Calculated properties

* tetragonal Nb3In in #123: LDA atomic volume 18 Å^3/atom; vs measured: Nb3In (Pm-3n): volume 18.64 Å³/atom (diffraction)
* monoclinic WPt2Se4Te2 in #12: optPBE-vdW mean density of states in a window of roughly ±0.2 eV centred on EF 0.825 states/eV per atom
* MoCo3Si4 in R3: PET-OMat-S (machine-learned potential) enthalpy of formation -0.4 eV atom⁻¹
* triclinic Cs3CuF6 in #2, P = 6 GPa: HSE06 maximum site-projected spin moment 1.303 μ_B
* Ba2Ag2SO3 in Fmmm: MACE-MPA-0 (machine-learned potential) atomic volume 20 Å^3/atom
* orthorhombic MgRh3B in #38: HSE06 mean density of states in a window of roughly ±0.2 eV centred on EF 0.544 states/eV per atom
* monoclinic Al3W2Mo in #10: EAM (force field) incompressibility 107 GPa
* In2Ga2AlAs5 in I-4m2, +1.6% biaxial strain in the (001) plane: r²SCAN calculated direct band gap 0.689 eV
* tetragonal HfZrNb2Ge2 in #107: mBEEF atomic volume 18 Å^3/atom
* PtNiSi in P3m1, +2.4% uniaxial strain along [1-100]: PBEsol mean density of states in a window of roughly ±0.2 eV centred on EF 0.420 states/eV per atom, Drude ħω_p (rms average over x, y and z) 5.345 eV, direction-averaged ρλ 10.81 10⁻¹⁶ Ω m², E(ε) − E(0) 3.983 meV/atom, σ_uniaxial (tensile > 0) 3.972 GPa
* super-Cmcm indium monoantimonide, ε_[100] = -1.2%, uniaxial: r²SCAN (remark: doubtful: it relaxed to a cell whose proportions differ from the given one's by over 8%) lowest optical phonon frequency at Γ (imaginary shown as negative) 16.97 1/cm
* Cs2MoOF5 in I4mm: PBEsol second-order elastic constant C44 5.27 GPa, maximum site-projected spin moment 0.505 μ_B, polycrystalline Poisson's ratio ν (Hill average) 0.333, longitudinal wave velocity of the polycrystalline aggregate 2.292 km/s, transverse wave speed cT in a polycrystalline solid 1.148 km/s, θD from the mean sound velocity 139.3 K